First-principles data

GGA-PBEsol run on Ga (space group Cmce), +1.6% uniaxial strain parallel to [010] finished: cell volume per atom = 19.6 Å³/atom [experiment: unstrained Ga (Cmce): volume 19.59 Å³/atom (diffraction)]
GGA-PBE run on NbWSe4, isolated sheet finished: electronic DOS in a window of about ±0.2 eV centered on the Fermi energy = 0.587 states/eV per atom
HSE run on ordered In0.4Ga0.6N (space group C2) finished: theoretical minimum direct band gap = 1.587 eV [experiment: In0.4Ga0.6N (alloy, P63mc): band gap 2.05 eV (film, optical transmission)]
PET-MAD-S 1.6+D3(BJ) (machine-learned potential) run on ordered Sn0.5Ge0.5S0.5Se1.5 (space group Pm) finished: bulk elastic modulus = 39 GPa
WC run on ordered Mg0.25Zn0.75O (space group P3m1) finished: theoretical E_gap = 1.11 eV [experiment: Mg0.25Zn0.75O (alloy, P63mc): band gap 3.83 eV (film, optical absorption)]
GW (G₀W₀@PBE) run on ZnO (space group F-43m), (111) biaxial strain, ε = +1.5% finished: theoretical E_gap = 1.57 eV [experiment: unstrained ZnO (zinc blende, F-43m): band gap 3.27 eV]
MACE-MPA-0 (machine-learned potential) run on CaMgHfGe2 (space group Cmmm) finished: cell volume per atom = 20.9 Å³/atom
PBE0@PBE run on Mg6TeSeO12 (space group R-3) finished: theoretical minimum direct band gap = 5.647 eV
optB88-vdW run on Ta2H (space group C2/m), on the lattice of V2H finished: electronic DOS in a window of about ±0.2 eV centered on the Fermi energy = 0.391 states/eV per atom, average electron speed at the Fermi level = 6.841 10⁵ m/s
GGA-PBEsol run on matlockite (PbFCl) (space group P4/nmm), at a pressure of 2 GPa finished: cell volume per atom = 19.2 Å³/atom [experiment: PbFCl (P4/nmm) at ambient pressure: volume 20.32 Å³/atom (diffraction)]
MACE-MPA-0 (machine-learned potential) run on rutile FeF2 (space group P42/mnm) finished: minimum optical phonon frequency ω_min at the Γ point (imaginary modes negative) = 71.69 cm⁻¹
PET-OMAD-S+D3(BJ) (machine-learned potential) run on ordered W0.25Mo0.75S2 (space group Pmm2), (010) biaxial strain, ε = +2% finished: cell volume per atom = 16.9 Å³/atom
PBE0@PBE run on ordered MgS0.5Te0.5 (space group P3m1), under biaxial strain of +2% in the (11-20) plane, other dimensions fixed finished: theoretical minimum direct band gap = 2.864 eV
GGA-PBE run on AgCuMn2As2 (space group Pm), -1.5% uniaxial strain along [100] finished: electronic DOS in a window of about ±0.4 eV centered on the Fermi energy = 0.468 states/eV per atom, largest local spin magnetic moment μ_spin = 3.379 μ_B, E(ε) − E(0) = 0.926 meV/atom, applied uniaxial stress (σ > 0 for tension) = -0.971 GPa
GGA-PBE run on ordered Ga0.5In0.5P0.5Sb0.5 (space group Pmm2) finished: cell volume per atom = 28.1 Å³/atom
LAK run on Na2H8AsPO10 (space group Pm), at a pressure of 3 GPa (remark: doubtful: the cell isn't fully relaxed) finished: hole effective mass mh* harmonically averaged over directions = 7.000 m_e
GGA-PBE run on ordered AlAs0.5Sb0.5 (space group P3m1) finished: bulk elastic modulus = 56 GPa
PET-MAD-S 1.6 (machine-learned potential) run on SnGeO4 (space group Cmmm) (remark: without LO-TO splitting) finished: highest-frequency Γ mode without LO–TO splitting = 802 cm⁻¹
BLYP run on body-centered cubic W finished: electronic DOS in a window of about ±0.2 eV centered on the Fermi energy = 0.476 states/eV per atom, average electron speed at the Fermi level = 8.424 10⁵ m/s, direction-averaged Drude plasma frequency = 8.102 eV, direction-averaged ρλ = 7.475 10⁻¹⁶ Ω m² [experiment: plasma energy 6.2 eV (295 K, Drude fit); W (Im-3m): product of resistivity and mean free path 10.1 10⁻¹⁶ Ω m² (film, by Fuchs' model, Fuchs-Sondheimer fit of resistivity against thickness)]
LDA run on MoS2, sheet, +1.6% uniaxial strain in its plane, at right angles to a shortest lattice vector, other dimensions held (remark: without LO-TO splitting) finished: highest-frequency Γ mode without LO–TO splitting = 475 cm⁻¹
GGA-PBEsol run on tetragonal perovskite KNbO3, +2% uniaxial strain parallel to [100] finished: cell volume per atom = 12.9 Å³/atom [experiment: unstrained KNbO3 (P4mm): volume 12.98 Å³/atom (diffraction)]
GGA-PBE run on CdTe (space group P63/mmc) finished: cell volume per atom = 29.1 Å³/atom [experiment: CdTe (F-43m): volume 34.01 Å³/atom (diffraction)]
GGA-PBEsol run on ordered Zr0.25Ti0.75Si0.75Ge0.25 (space group Pm), (001) biaxial strain, ε = +2.4% finished: cell volume per atom = 16.0 Å³/atom
PET-OMat-S (machine-learned potential) run on Si7Ge3Sn4 (space group Imm2) finished: cell volume per atom = 25.2 Å³/atom
r²SCAN run on Ni3Si (space group Pm-3m), cell parameters taken from Ni3Ge finished: total magnetic moment per atom = 0.03 μB/atom
PBEsol+D3(BJ) run on ordered Hg0.5Cd0.5Se (space group P3m1), at a pressure of 3 GPa (remark: without LO-TO splitting) finished: highest-frequency Γ mode without LO–TO splitting = 208 cm⁻¹
MACE-MPA-0 (machine-learned potential) run on cubic CsPbBr3 (space group Pm-3m) finished: cell volume per atom = 43.5 Å³/atom [experiment: volume 40.45 Å³/atom (diffraction)]
GGA-PBEsol run on MgScGaO4 (space group R3m), (0001) biaxial strain, ε = -1.6% finished: cell volume per atom = 11.1 Å³/atom
GGA-PBE run on GaAlNAs (space group Pmm2) finished: a-axis lattice constant = 3.519 Å, b = 3.678 Å, unit-cell parameter c = 5.125 Å, ρ_calc = 4.647 g/cm3, mean nearest-neighbour distance = 2.115 Å, shortest N nearest-neighbour distance = 1.974 Å
GGA-PBE run on Zn3PBi (space group Pmm2), under biaxial strain of +2.4% in the (001) plane, other dimensions fixed (remark: doubtful) finished: E(ε) − E(0) = 7.686 meV/atom
PBE+D3(BJ) run on Si2CGe (space group P-4m2), (001) biaxial strain, ε = +1% finished: electronic DOS in a window of about ±0.2 eV centered on the Fermi energy = 0.179 states/eV per atom, E(ε) − E(0) = 1.931 meV/atom, mean in-plane stress (negative in compression) = 1.946 GPa
GW (G₀W₀@PBE) run on w-BN (space group P63mc), +2% uniaxial strain parallel to [1-100] finished: theoretical minimum direct band gap = 10.01 eV [experiment: BN (hexagonal (layered), P63/mmc): smallest direct gap 6.42 eV (film, 300 K, photocurrent excitation spectroscopy)]